With PET-OMAD-S (machine-learned potential), we obtain for C54-titanium disilicide (uniaxial strain ε = +1% along [001]) a mean atomic volume of 13.9 A^3/atom. Experiment gives unstrained TiSi2 (Fddd) a volume of 14.14 Å³/atom (diffraction).